DFT results

According to HSE06 hybrid DFT, Pb3Zn3(TeO6)(PO4)2 (P321) has a V/N of 14.0 Å³/atom. Experimentally, it has a volume of 13.74 Å³/atom (293 K, diffraction).
At the LAK level, Li4BeP2 (Pmm2) shows a crystallographic density D_x of 1.78 g/cm3.
At the DFT (PBE) level, Mn2Zn (P6/mmm) shows a V/N of 12.9 Å³/atom.
At the r2SCAN+U+rVV10 level, WCl3 (P63/mcm) shows a crystallographic density D_x of 4.77 g/cm3 and a signed distance to the hull of all other phases (positive above) of 39 meV atom⁻¹.